Within DFT (PBE), K$_{3}$IBr$_{2}$ (space group P$\bar{3}$m1, trigonal) is found to have a volume of 40 Å³/atom.
MnP-type FeP (space group Pnma) (+2% biaxial strain in the (010) plane) was studied in DFT (PBEsol), where its largest spin moment on one atom equals 0.613 μB, its energy relative to the unstrained cell equals 11.63 meV/atom and its mean in-plane stress, positive in tension equals 8.525 GPa. Measurements on unstrained FeP (Pnma) find an ordered moment of 0.46 μB (for Fe, 4.2 K, Fe I site).
NaLi$_{3}$C$_{2}$O$_{6}$ (space group C2/m, monoclinic) (at 4 GPa) was studied in DFT (PBE), where its calculated smallest direct gap equals 4.659 eV.
InBr (space group Cmcm, orthorhombic) was studied in MACE-MPA-0 (machine-learned potential), where its volume equals 35 Å³/atom. Experimentally, it has a volume of 32.67 Å³/atom (diffraction).
TaPtS$_{4}$ (space group P2/m, monoclinic) was studied in DFT-LDA (remark: doubtful: it includes the strain energy of another functional's geometry), where its energy of formation equals -0.7 eV/atom.
Ti2WNiSi4 (space group Pm) (-2.4% biaxial strain in the (001) plane) was studied in DFT (PBE), where its density of states within about 0.2 eV of the Fermi level equals 0.404 states/eV per atom.
Hf$_{2}$CS$_{2}$ (space group I4/mmm, tetragonal) was studied in PBE+D3(BJ), where its energy of formation equals -0.9 eV/atom.
Sr$_{2}$CaTi$_{2}$O$_{7}$ (space group I4mm, tetragonal) (+0.75% uniaxial strain along [001]) was studied in rigid-ion Morse (force field), where its energy relative to the unstrained cell equals 0.340 meV/atom and its uniaxial stress, positive in tension equals 1.143 GPa.
GaAl$_{3}$B$_{2}$N$_{6}$ (space group P3m1, trigonal) was studied in DFT-LDA, where its energy of formation equals -1.2 eV/atom.
Within DFT (PBEsol), CuNi$_{3}$Zn$_{4}$ (space group I4/mmm, tetragonal) (+0.8% biaxial strain in the (001) plane) is found to have a volume of 12 Å³/atom.
Within PBE+U, AgMn3NbO6 (space group R-3c) is found to have a volume of 13 Å³/atom.
TaTe$_{2}$ (space group P6$_{3}$/mmc, hexagonal) was studied in r2SCAN+rVV10, where its volume equals 27 Å³/atom. In experiments on TaTe2 (C2/m), the volume is 26.32 Å³/atom (diffraction).
Within DFT (PBEsol), PtNiSi$_{2}$ (space group Pmn2$_{1}$, orthorhombic) (+0.75% uniaxial strain along [010]) is found to have a volume of 13 Å³/atom.
ZnV2O6 (space group C2/m) (+1.6% biaxial strain in the (100) plane) was studied in DFT (PBE) (remark: doubtful: this method may have relaxed the cell to another structure than the given one), where its volume equals 14 Å³/atom. In experiments on unstrained ZnV2O6 (C2), the volume is 11.07 Å³/atom (diffraction).
Within DFT-LDA, greenockite (CdS) (+1.6% biaxial strain in the (0001) plane, other dimensions held) is found to have an energy relative to the unstrained cell of 5.100 meV/atom and a mean in-plane stress, positive in tension of 2.308 GPa.
Within SevenNet-0 (machine-learned potential), Ba6GeSnO2 (space group P4/mmm) is found to have a lowest optical phonon at the zone centre (negative if imaginary) of 29.27 cm⁻¹.
Ru$_{2}$CoNi (space group P3m1, trigonal) was studied in AM05, where its net moment equals 0.4 μB/atom.
WMo$_{2}$N$_{3}$ (space group P6$_{3}$/mmc, hexagonal) was studied in PET-OMat-S (machine-learned potential), where its lowest optical phonon at the zone centre (negative if imaginary) equals 73.68 cm⁻¹.
SrMn$_{3}$O$_{6}$ (space group C2/m, monoclinic) was studied in PBE+U, where its lattice constant a equals 21.00 Å, its lattice constant b equals 3.997 Å, its lattice constant c equals 5.712 Å and its β of the conventional cell equals 98.40 °.
Within PET-OMat-S+D3(BJ) (machine-learned potential), Mg$_{6}$ZnS$_{7}$ (space group R$\bar{3}$m, rhombohedral) (-2.25% biaxial strain in the (0001) plane, other dimensions held) is found to have an energy relative to the unstrained cell of 11.38 meV/atom and a mean in-plane stress, positive in tension of -4.997 GPa.
Within DFT-LDA, CrNbO$_{4}$ (space group Cmmm, orthorhombic) (remark: doubtful: it includes the strain energy of another functional's geometry) is found to have an energy of formation of -2.6 eV/atom.
Al$_{4}$P$_{2}$BiSb (space group Pmm2, orthorhombic) (-1.2% uniaxial strain along [010]) was studied in PBE0, where its calculated smallest direct gap equals 1.610 eV.
Within rev-vdW-DF2, MnSnCl$_{6}$ (space group R3, rhombohedral) is found to have a net moment of 0.6 μB/atom.
normal spinel Mg$_{2}$TiO$_{4}$ was studied in r2SCAN meta-GGA (remark: without LO-TO splitting), where its top optical phonon equals 782 cm-1. Experimentally, Mg2TiO4 (alloy, Fd-3m) has a highest zone-centre phonon of 728 cm⁻¹ (Raman spectroscopy).